Compound	Symmetry	System	measured	Functional	Remark	Result
Al3N2P	P3m1, #156	-	-	r2SCAN meta-GGA	-	density of electronic states g(E) within roughly 0.2 eV on either side of the Fermi level 0.083 states/eV per atom; G_VRH 74.06 GPa; modulus of elasticity (Hill average) 188.5 GPa; stiffness matrix element C11 235.2 GPa; stiffness matrix element C12 68.40 GPa; stiffness matrix element C13 78.38 GPa
ZrSiC2	R3m, #160	+0.75% [0001] uniaxial strain	-	SevenNet-l3i5 (machine-learned potential)	-	total energy per atom referenced to zero strain 0.551 meV atom⁻¹; uniaxial stress (+ tensile, − compressive) 1.706 GPa
TiTaCo6	P-6m2	-	-	r2SCAN meta-GGA	-	heat of formation -0.06 eV/atom
ZrTi2NbN4	P4mm, #99	-	-	r2SCAN meta-GGA	-	lowest zone-center optical phonon frequency (negative if imaginary) 147.3 1/cm
rock-salt NaBr	-	under 1.5 GPa pressure	NaBr (Fm-3m) at ambient pressure: band gap 7.1 eV	GW (G₀W₀@PBE)	-	computed lowest direct bandgap 6.771 eV
PbGeO4	I41md, #109	-	-	DFT (PBEsol)	-	mass density 8.073 g/cm^3; mean nearest-neighbour distance 1.923 Å; cell length a 6.704 Å; length of lattice vector c 6.293 Å; average nearest-neighbor distance around Pb (CN = 6) 2.144 Å; average nearest-neighbor distance around Ge (CN = 6) 1.948 Å
Mo3Ni	Pm-3m, #221	-	-	DFT-LDA	without LO-TO splitting	top zone-centre optical mode 275 1/cm
IrCu2	I4/mmm, #139	-	-	PET-OMat-S (machine-learned potential)	-	lowest zone-center optical phonon frequency (negative if imaginary) 129.4 1/cm
In3AlSb4	P-4m2	-	-	DFT (PBEsol)	-	mass density 5.366 g/cm^3; mean nearest-neighbour distance 2.769 Å; cell length a 4.551 Å; length of lattice vector c 12.83 Å; mean Sb-site bond distance (CN = 4) 2.784 Å
HP3-SiS2	-	-3% (001) biaxial strain	-	PET-OMat-S (machine-learned potential)	-	total energy per atom referenced to zero strain 3.091 meV atom⁻¹; average in-plane normal stress (+ tensile, − compressive) -0.723 GPa
rhombohedral GeTe	-	ε_biax = +1.6% in the (0001) plane, all other strains zero	GeTe (R3m): hole mass 0.3 m_e (2e+20 carriers per cm³, density-of-states)	DFT (PBE)	-	direction-averaged hole mass m_h (harmonic mean) 0.288 m0
ScYAlN3	P3m1	-	-	PET-MAD-S 1.6 (machine-learned potential)	-	B_0 189 GPa
α-Hf	-	under 6 GPa pressure	Hf (P63/mmc) at ambient pressure: volume 22.38 Å³/atom (diffraction)	MS2	-	atomic volume 20.7 Å³/atom
wurtzite CdSe	P63mc	-	volume 28.05 Å³/atom (diffraction)	AM05	-	atomic volume 28.4 Å³/atom
NaNCSe	R3m, #160	-	-	WC	-	computed lowest direct bandgap 3.439 eV
BeHgS2	R3m, #160	-	-	PET-OMat-S (machine-learned potential)	-	atomic volume 20.1 Å³/atom